DFT results

Crystal  Space group  Case  Method  Remark  Result  experiment
Cs5RbBr6  P2/m  -2.4% uniaxial strain along [100], other dimensions held  PW91  -  E_strain 2.070 meV atom⁻¹; uniaxial tensile stress (negative in compression) -0.717 GPa  -
Cu2BrI  P3m1  on the lattice of Cu2ClI  HSE03  -  calculated energy gap 2.0 eV  -
Hf2SSe3  P3m1  -1.5% biaxial strain in the (0001) plane, other dimensions held  PBE+D3(BJ)  -  average nearest-neighbor distance ⟨d_NN⟩ 2.614 angstrom; min. Hf–1NN distance 2.533 angstrom; maximum distance from Hf to its first-shell neighbors 2.666 angstrom  -
anatase TiO2  I41/amd  -1.6% biaxial strain in the (100) plane  LDA+U  -  direction-averaged hole mass m_h (harmonic mean) 1.429 mₑ  unstrained TiO2 (anatase, I41/amd): hole mass = 0.8 m_e (298 K)
Li2SbNbO6  R3  -  PET-OMAD-S (machine-learned potential)  -  cell volume per atom 10 Å3/atom  -
BaSrTi2O6  R3m  +1.5% biaxial strain parallel to (0001)  PBEsol  -  a-axis length 5.669 angstrom; c-axis length 13.63 angstrom; mass density 5.471 g/cm³; average nearest-neighbor distance ⟨d_NN⟩ 2.057 angstrom; min. Ba–1NN distance 2.746 angstrom; maximum distance from Ba to its first-shell neighbors 2.856 angstrom  -
Y2SSe2  P-6m2  +1% biaxial strain parallel to (0001)  PBEsol  -  a-axis length 4.368 angstrom; c-axis length 8.922 angstrom; mass density 4.143 g/cm³; average nearest-neighbor distance ⟨d_NN⟩ 2.751 angstrom; min. Y–1NN distance 2.522 angstrom; maximum distance from Y to its first-shell neighbors 2.985 angstrom  -
WMo3N4  P-6m2  -  PET-OMAD-S (machine-learned potential)  -  frequency of the lowest Γ-point optical mode (negative values denote imaginary frequencies) 113.5 cm^-1  -
GaSc4InN6  C2/m  -  HSE06  -  calculated energy gap 2.2 eV  -
GaAlB3N5  R3m  -1.5% biaxial strain in the (11-20) plane  PET-OMat-S (machine-learned potential)  -  cell volume per atom 8 Å3/atom  -
InBNAs  P3m1  -  LDA  -  compression modulus 127 GPa  -
VTiCN  R3m  -  PBEsol  -  E_form -1.2 eV per atom  -
HfSSe  P3m1  +4.5% strain applied along the [0001] axis  PET-OMat-S+D3(BJ) (machine-learned potential)  -  E_strain 4.651 meV atom⁻¹; uniaxial tensile stress (negative in compression) 1.315 GPa  -
Ni2GeSi  P21/m  at 2.5 GPa  PBE  -  electronic density of states near the Fermi level (within about 0.2 eV) 0.283 states/eV per atom  -
Ag2CoSnO4  C2/m  (010)-layered antiferromagnetic order  PBE  -  total magnetic moment per atom 0.0 μB per atom  -
hexagonal BN  -  -  GW (G0W0 from PBE)  -  calculated energy gap 5.1 eV  band gap = 5.97 eV (h-BN, approximate)
SnPbSSe  R3m  -  PET-OMAD-S (machine-learned potential)  -  frequency of the lowest Γ-point optical mode (negative values denote imaginary frequencies) 40.08 cm^-1  -
CuZn4  C2/m  -  MACE-MPA-0 (machine-learned potential)  -  VRH shear modulus G 32.73 GPa; VRH-averaged elastic modulus E 86.43 GPa  -
SrMgS2  R-3m  +2% strain applied along the [11-20] axis  PET-MAD-S 1.6 (machine-learned potential)  -  E_strain 2.151 meV atom⁻¹; uniaxial tensile stress (negative in compression) 1.554 GPa  -
K2PbSnBr6  P4/mmm  -  PBE+D3  -  electron effective mass m* 0.15 mₑ  -
Ge2Si3C3Sn2  P3m1  -  vdW-DF-C09  -  cell volume per atom 17 Å3/atom  -
YScInN3  Cmmm  -  rSCAN  doubtful  direction-averaged hole mass m_h (harmonic mean) 0.607 mₑ  -
InGa2P3  I-4m2  fixed InGa2As3 cell  PBEsol  -  compression modulus 43 GPa  -
La2Ag5Al  R-3m  -  r2SCAN  doubtful: it includes the strain energy of another functional's geometry  E_form -0.2 eV per atom  -
Sc2Ga2SiO8  C2/m  -  MACE-MPA-0 (machine-learned potential)  -  E_form -2.8 eV per atom  -
GaAlNP  Pmm2  -  PBE  -  total DOS at the Fermi energy 0.026 states/eV per atom; VRH shear modulus G 65.50 GPa; VRH-averaged elastic modulus E 164.6 GPa  -
HfSnSSe3  P3m1  -  PBE+D3(BJ)  -  VRH shear modulus G 23.58 GPa; VRH-averaged elastic modulus E 58.11 GPa; c11 118.1 GPa; c12 27.62 GPa; c13 11.61 GPa  -
β-Si3N4  -  -  PET-OMat-S (machine-learned potential)  -  cell volume per atom 11 Å3/atom  volume = 10.39 Å³/atom (150 K, diffraction)
BiNbO4  Cmmm  fixed BiVO4 cell  PBE  -  average nearest-neighbor distance ⟨d_NN⟩ 2.002 angstrom; mean distance between the niobium site and the 6 closest atoms 1.982 angstrom  -
dolomite-type CaB2SnO6  -  at 12 GPa  optB88-vdW  -  direction-averaged hole mass m_h (harmonic mean) 2.878 mₑ  -
sarcopside-type Ni3P2O8  P21/c  at 3 GPa  HSE06  -  total magnetic moment per atom 0.5 μB per atom  -
Bi2O2Te  I4/mmm  fixed Bi2O2Se cell  PBEsol  -  compression modulus 119 GPa  -